Simulation summary

According to r²SCAN, BaTiNb₂O₈ (barium titanium niobium oxide) [P-3m1] has a mean clamped-ion dielectric constant of 3.879, a static refractive index n(0) averaged over directions of 1.970 and a double refraction (ne − no) of -0.065.
At the PBEsol level, Cd₈S₆TeSe [Pm] (remark: doubtful) shows a mean clamped-ion dielectric constant of 6.824 and a static refractive index n(0) averaged over directions of 2.612.
According to r²SCAN+D3(BJ), GeO2 [I-42d] has a mean clamped-ion dielectric constant of 2.654, a static refractive index n(0) averaged over directions of 1.629 and a double refraction (ne − no) of 0.011. When GeO2 (P42/mnm) is measured, the electronic permittivity is 4.1 (in the basal plane). When GeO2 (hexagonal, P3121) is measured, the size of the birefringence is 0.04. When GeO2 (quartz, P3121) is measured, the refractive index is 1.735.
At the PBEsol level, Ba₂Sb₂Se₅ [P2₁/c] (remark: doubtful) shows a mean clamped-ion dielectric constant of 10.00 and a static refractive index n(0) averaged over directions of 3.162.
According to PBEsol, Sr4PbSe5 [I4/m] has a mean clamped-ion dielectric constant of 6.874, a static refractive index n(0) averaged over directions of 2.622 and a double refraction (ne − no) of 0.271.
According to LDA, PbBaBO₃Br [P3] (+2.4% biaxial strain in the (0001) plane) has a mean clamped-ion dielectric constant of 3.361, a static refractive index n(0) averaged over directions of 1.833 and a double refraction (ne − no) of -0.043.
According to r²SCAN+D3(BJ)-ATM, TiHfGe₂O₈ [I-4] has a mean clamped-ion dielectric constant of 5.157, a static refractive index n(0) averaged over directions of 2.271 and a double refraction (ne − no) of -0.090.
At the PBEsol level, Ge2BiGaSe5 [Cm] (remark: doubtful) shows a mean clamped-ion dielectric constant of 21.22 and a static refractive index n(0) averaged over directions of 4.606.